Simulation summary

Compound  Symmetry  Case  experimental value  Method  Remark  Result
Zr2AlN  P63/mmc  compare: mixture  -  BEEF-vdW against the same mixture  -  ΔE vs. competing-phase mixture (BEEF-vdW) 37 meV/atom
trigonal HgSb$_{2}$O$_{6}$  P-31m  -  -  hybrid DFT (HSE06)  -  theoretical E$_{g}$^dir 2.97 eV; theoretical energy gap including spin-orbit interaction 2.10 eV
Ca2YAgAsBr5  P-3m1  -  -  r²SCAN+rVV10  -  total magnetic moment per atom 0.00 μ_B/atom
rhombohedral TaTi$_{7}$Mn$_{4}$Ni$_{4}$O$_{24}$  R3  -  -  DFT (r2SCAN)  the magnetic order is undecided  largest site-resolved magnetic moment 4.04 μB; magnetization 0.08 T; absolute spin polarisation at the Fermi level 100 %; energy of the lowest non-ferromagnetic order relative to the ferromagnetic state -3 meV per magnetic atom
monoclinic Ca$_{3}$Sr$_{2}$Si$_{2}$N$_{6}$  C2/m  -  -  DFT (r2SCAN)  -  volume per atom 15.1 Å³/atom
La4O4SeS2  Amm2  -  -  DD-RSH-CAM with spin-orbit coupling  -  theoretical bandgap 3.62 eV
rhombohedral AlBe$_{3}$N$_{3}$  R3m  -  -  DFT (r2SCAN)  -  volumetric mass density 2.89 g/cm³; energy relative to competing phases 81 meV/atom; cohesive energy per atom 5.44 eV atom⁻¹
orthorhombic Al$_{2}$Co$_{3}$FeThY  Pmma  -  -  DFT (r2SCAN)  -  modulus of rigidity (G) 37 GPa; elastic modulus (E) 97 GPa
orthorhombic Sc$_{2}$Pt$_{8}$Si$_{3}$Bi$_{2}$  Cmce  -  -  DFT (r2SCAN)  -  volume per atom 18.1 Å³/atom
BeMo2N4  P63/mmc  (11-22) surface  -  DFT (r2SCAN)  -  γ$_{surf}$ 0.54 J m⁻²
Mg2NiIr2Ga  Cmcm  -  -  DFT (r2SCAN)  -  volume per atom 15.1 Å³/atom
orthorhombic MgLi$_{4}$O$_{3}$  Imm2  -  -  hybrid DFT (HSE06)  -  theoretical bandgap 6.06 eV
monoclinic V$_{2}$U$_{2}$CuCsO$_{12}$  Pc  -  -  DFT (r2SCAN)  -  volumetric mass density 5.21 g/cm³; cohesive energy per atom 5.99 eV atom⁻¹
Mn3FeOs4  Im-3m  -  -  DFT (r2SCAN)  -  volume per atom 13.4 Å³/atom
ZrTiBi  I4/mmm  -  -  r²SCAN+rVV10  -  largest site-resolved magnetic moment 0.82 μB; magnetization 0.00 T; absolute spin polarisation at the Fermi level 0.00 %; energy of the lowest non-ferromagnetic order relative to the ferromagnetic state -17.2 meV per magnetic atom
triclinic Sn$_{3}$Lu$_{4}$O$_{12}$  P-1  -  -  hybrid DFT (HSE06)  -  theoretical bandgap 4.32 eV
Ni2Pt3  P4/m  -  -  DFT (r2SCAN)  -  total magnetic moment per atom 0.57 μ_B/atom
trigonal V$_{2}$SnI$_{6}$  P-3m1  -  -  r²SCAN+rVV10  -  modulus of rigidity (G) 11 GPa; elastic modulus (E) 28 GPa
Cr8MnNi3  C2/m  (001) surface  -  DFT (r2SCAN)  -  γ$_{surf}$ 2.10 J m⁻²
tetragonal Cr$_{16}$AuBi$_{3}$Ag$_{3}$KO$_{56}$  I4  -  -  DFT (r2SCAN)  -  heat of formation -1.58 eV atom⁻¹
orthorhombic lead dioxide  Pnma  -  PbO2 (P42/mnm): volume 13.87 Å³/atom (diffraction)  DFT (r2SCAN)  -  volume per atom 14.7 Å³/atom
Ca3Lu4O9  C2/m  (203) surface  -  DFT (r2SCAN)  -  γ$_{surf}$ 1.34 J m⁻²
orthorhombic Na$_{3}$OF  Pnma  -  -  DFT (r2SCAN)  -  volume per atom 14.5 Å³/atom
hexagonal GaCr$_{2}$GeC  P-6m2  -  -  DFT (LDA)  -  volumetric mass density 7.22 g/cm³; energy relative to competing phases 13 meV/atom; DOS(E$_{F}$) 0.47 per eV per atom
K2BaGe4B14N14  P1  -  -  DFT (r2SCAN)  -  volumetric mass density 2.68 g/cm³; energy relative to competing phases 32 meV/atom; cohesive energy per atom 6.10 eV atom⁻¹
Sc2Mo3O12  Pbcn  (100) surface  -  DFT (r2SCAN)  -  γ$_{surf}$ 0.37 J m⁻²
hexagonal Ni$_{2}$Fe$_{3}$Si$_{3}$  P6$_{3}$/mcm  -  -  DFT (r2SCAN)  -  heat of formation -0.34 eV atom⁻¹
YIn3Se6  R3  -  -  DFT (r2SCAN)  -  volume per atom 26.6 Å³/atom
trigonal Fe$_{5}$Ge  P-3m1  -  -  DFT (r2SCAN)  -  volume per atom 12.0 Å³/atom
chalcopyrite silver gallium telluride  -  -  band gap 1.32 eV  hybrid DFT (HSE06)  -  theoretical E$_{g}$^dir 1.23 eV
cubic Bi$_{3}$La$_{2}$Ba$_{2}$  P2$_{1}$3  -  -  r²SCAN+rVV10  -  bulk modulus K 38 GPa
tetragonal GaCaN  P4/nmm  -  -  r²SCAN+rVV10  -  total magnetic moment per atom 0.00 μ_B/atom